## AlAu$_{6}$Si (space group C2/c, no. 15)
r²SCAN results
net magnetic moment: 0.0 μB/atom

## Mo$_{3}$C$_{2}$H (space group P6$_{3}$/mmc, no. 194)
PBEsol results
bulk modulus: 333 GPa

## PdGeTeO$_{6}$ (space group P312, no. 149)
r²SCAN results
formation energy: -1.1 eV/atom

## TiCa$_{4}$O$_{5}$ (space group R-3m, no. 166)
r²SCAN results
remark: the magnetic order is undecided
net magnetic moment: 0.0 μB/atom

## Nb$_{3}$MnLi$_{3}$O$_{7}$ (space group P3m1, no. 156)
r2SCAN+U results
gain of the lowest order found, collinear or not, over the try's own: 27.0 meV per magnetic atom
gain of a non-collinear order with the crystal held: 40.8 meV per magnetic atom
angle between the nearest spins that lie on no one line: 120 °
gain of a non-collinear order over the lowest collinear one: 27.0 meV per magnetic atom
gain of a non-coplanar order over the lowest flat or collinear one: 0.0 meV per magnetic atom
lead of the lowest order, collinear or not, over parallel spins: 331 meV per magnetic atom

## Mn (space group I-43m)
r²SCAN results
formation energy: 0.1 eV/atom
experiment: Mn (β, P4332): formation enthalpy = 2 kJ/mol (298 K)

## triphylite (LFP)
HSE06 results
volume: 10 Å³/atom
experiment: volume = 10.41 Å³/atom (diffraction)

## RhCo$_{2}$Sb$_{3}$ (space group P6$_{3}$/mcm, no. 193)
r2SCAN+rVV10 results
net magnetic moment: 0.0 μB/atom

## Sc2TiO5 (space group Pnma)
r²SCAN results
volume: 11 Å³/atom

## AlPt$_{8}$Fe$_{3}$ (space group P2/m, no. 10)
r²SCAN results
net magnetic moment: 0.0 μB/atom

## FeCrAs$_{2}$ (space group Pnnm, no. 58)
r²SCAN results
density: 6.66 g/cm³
energy above competing phases: 45 meV/atom
cohesive energy: 3.68 eV/atom
states at Fermi level: 0.49 per eV per atom

## Ru$_{2}$CaO$_{5}$ (space group Pnma, no. 62)
HSE06 results
largest atomic moment: 0.77 μB
magnetisation: 0.00 T

## As3K3Mn2STi (space group Cm)
HSE06 results
calculated least direct gap: 1.57 eV

## Cu$_{2}$Pd$_{2}$Mn$_{4}$N (space group I4/mmm, no. 139)
r²SCAN results
bulk modulus: 137 GPa

## Nb$_{2}$BiO$_{7}$ (space group P1, no. 1)
r2SCAN+rVV10 results
density: 5.66 g/cm³
energy above competing phases: 128 meV/atom
cohesive energy: 5.92 eV/atom

## IrMgY$_{4}$Si$_{2}$ (space group I4/mcm, no. 140)
r²SCAN results
remark: the magnetic order is undecided
net magnetic moment: 0.1 μB/atom

## TiCrNaO$_{4}$ (space group Pnma, no. 62)
r2SCAN+U results
formation energy: -2.7 eV/atom

## Ti2P (space group Pnnm), (210) surface
r²SCAN results
surface energy: 2.3 J/m2

## WReC2 (space group P63/mmc), (20-21) surface
r²SCAN results
surface energy: 3.3 J/m2

## magnesium cyanamide (space group I-42d, no. 122)
r²SCAN results
electronic permittivity: 2.78

## FeMn$_{4}$Ge (space group Cmmm, no. 65)
r²SCAN results
formation energy: -0.1 eV/atom

## magnesium orthoborate (space group Pnnm, no. 58)
r²SCAN results
net magnetic moment: 0.0 μB/atom

## GaSiO$_{2}$ (space group C2, no. 5)
r²SCAN results
density: 3.49 g/cm³
energy above competing phases: 69 meV/atom
cohesive energy: 5.49 eV/atom
states at Fermi level: 0.05 per eV per atom

## CoLi$_{2}$O$_{2}$ (space group P4$_{2}$/nmc, no. 137)
r2SCAN+U results
shear modulus: 42 GPa
Young's modulus: 111 GPa